SevenNet-0 (machine-learned potential) gives trigonal LaGdO3 [P3m1] an elastic constant C44 of 52.91 GPa, a Poisson's ratio (Hill average) of 0.387, a longitudinal speed of sound in a polycrystal of 4.595 km/s, a transverse speed of sound in a polycrystal of 1.973 km/s and an elastic Debye temperature of 265.9 K.

PET-OMat-S (machine-learned potential) predicts that tetragonal Al2GaInN4 [P-42m] has an elastic constant C44 of 131.2 GPa, a Poisson's ratio (Hill average) of 0.254, a Vickers hardness (empirical estimate) of 14.64 GPa, a longitudinal speed of sound in a polycrystal of 7.639 km/s, a transverse speed of sound in a polycrystal of 4.388 km/s and an elastic Debye temperature of 631.4 K.

PET-OMat-S (machine-learned potential) predicts that tetragonal In2Mn6CN [P4/mmm] has an elastic constant C44 of 43.38 GPa.

PET-OMAD-S (machine-learned potential) gives SnPbGe2 [R3m] an elastic constant C44 of 15.45 GPa.

DFT-PBE predicts that rock-salt ZrN [Fm-3m] has an elastic constant C44 of 123.9 GPa. In the lab, ZrN (Fm-3m) shows a C44 of 138 GPa (295 K, neutron scattering).

MACE-MPA-0 (machine-learned potential) gives rhombohedral Lu2SbBi [R-3m] an elastic constant C44 of 45.76 GPa, a Poisson's ratio (Hill average) of 0.264, a longitudinal speed of sound in a polycrystal of 3.234 km/s, a transverse speed of sound in a polycrystal of 1.831 km/s and an elastic Debye temperature of 197.3 K.

PET-OMat-S (machine-learned potential) predicts that TaZr3N4 [R-3m] has an elastic constant C44 of 164.3 GPa, a Poisson's ratio (Hill average) of 0.297, a longitudinal speed of sound in a polycrystal of 6.821 km/s, a transverse speed of sound in a polycrystal of 3.662 km/s and an elastic Debye temperature of 535.5 K.

PET-OMat-S (machine-learned potential) predicts that ScGaAl2N4 [P4/mmm] has an elastic constant C44 of 203.5 GPa, a Poisson's ratio (Hill average) of 0.206, a longitudinal speed of sound in a polycrystal of 9.365 km/s, a transverse speed of sound in a polycrystal of 5.700 km/s and an elastic Debye temperature of 879.8 K.

PET-OMat-S (machine-learned potential) gives rhombohedral Sn2InAgLi4 [R-3m] an elastic constant C44 of 12.19 GPa.

PET-MAD-S 1.6 (machine-learned potential) gives rhombohedral Hf5CN4 [R-3m] an elastic constant C44 of 179.4 GPa, a Poisson's ratio (Hill average) of 0.238, a longitudinal speed of sound in a polycrystal of 5.538 km/s, a transverse speed of sound in a polycrystal of 3.245 km/s and an elastic Debye temperature of 470.4 K.

PET-MAD-S 1.6 (machine-learned potential) gives In2NAs [P-4m2] an elastic constant C44 of 37.92 GPa, a Poisson's ratio (Hill average) of 0.332, a Vickers hardness (empirical estimate) of 4.948 GPa, a longitudinal speed of sound in a polycrystal of 4.578 km/s, a transverse speed of sound in a polycrystal of 2.297 km/s and an elastic Debye temperature of 276.7 K.

MACE-MPA-0 (machine-learned potential) gives tetragonal NiCoVSi6 [I4mm] an elastic constant C44 of 74.96 GPa, a Poisson's ratio (Hill average) of 0.326, a longitudinal speed of sound in a polycrystal of 6.965 km/s, a transverse speed of sound in a polycrystal of 3.539 km/s and an elastic Debye temperature of 491.5 K.